First-principles data

We ran HSE06@PBE on C6 Si5 Sn1 (space group P3m1) and found that its computed largest energy gap near the Fermi level is 1.599 eV and its computed ε(lowest unoccupied) − ε(highest occupied) is 1.599 eV. When ordered RbSn₂Cl₂.₅Br₂.₅ (space group Cm) is calculated with GGA-PBEsol, the atomic volume is 29.2 Å^3/atom. When a sheet of TaMo3S8 is calculated with revPBE (remark: doubtful), the DOS near E_F (about ±0.4 eV) is 0.307 states/eV per atom. We ran GGA-PBEsol on Ta-site Mo in LaTaO₄ (lanthanum orthotantalate) (space group Cmc2₁) (1 in 4) and found that its a is 3.943 Å, its b lattice parameter is 14.65 Å, its cell parameter along the c axis is 5.567 Å, its average bond length at the dopant site (6 nearest neighbors) is 1.958 Å and its relative change in volume per atom is -0.824 %. We ran r²SCAN on the (112̄0) face of Ba₂N (dibarium nitride) (space group R3̄m) (9.8 Å film) and found that its E_surf is 0.33 J/m^2. When a sheet of In3Ga3Se2Te4 (space group Cm) (1 layer) is calculated with r²SCAN+D3(BJ) (remark: doubtful), the IP is 5.49 eV. When a slab model of the (001) surface of RbBr (rubidium bromide) (about 10 Å thick, with Cs for the outermost Rb) is calculated with GGA-PBEsol, the IP is 5.45 eV. When the (001) face of rock-salt manganous oxide (space group Fm3̄m) (13.3 Å film) is calculated with GGA-PBE (remark: not the ground state), the magnetization M is 2.43 μB/atom. We ran WC on ordered Rb₀.₅K₀.₅TcO₄ (space group I4̄) and found that its electron effective mass m* is 2.52 m0. We ran GGA-PBE on a (0001) film of GeO2 (about 10 Å thick, with Se for the outermost O) and found that its EA is 5.29 eV. We ran BLYP on the (100) face of B8 Cr1 Mn1 (space group C2/m) (10.8 Å film) and found that its WF is 5.00 eV. We ran PBE+U on Hf1 O8 Ti2 W1 (space group Cmm2) and found that its DOS near E_F (about ±0.4 eV) is 0.239 states/eV per atom, its near-E_F spin polarization is 44.54 % and its maximum site-projected spin moment is 0.746 μ_B. We ran GGA-PBE on the (11-20) surface of AlB2P3 (space group P3m1) (3.4 Å film) and found that its EA is 4.13 eV. When As substituting for Se in 2H-WSe2 (space group P63/mmc) (under -0.5% of biaxial strain in the (0001) plane, 1 in 16) is calculated with HSE, the computed largest energy gap near the Fermi level is 0.951 eV and the computed ε(lowest unoccupied) − ε(highest occupied) is 0.000 eV. When undoped WSe2 (layered bulk crystal, P63/mmc) is measured, the band gap is 1.32 eV (scanning tunnelling spectroscopy). We ran r²SCAN on the (100) face of ordered Ga₀.₂Al₀.₈P (space group Imm2) (3.9 Å film) and found that its IP is 6.24 eV. When Ga-site Cd in ordered ScIn₀.₅Ga₀.₅O₃ (space group R3) (1 in 4) is calculated with r²SCAN, the substitutional energy is 3.99 eV.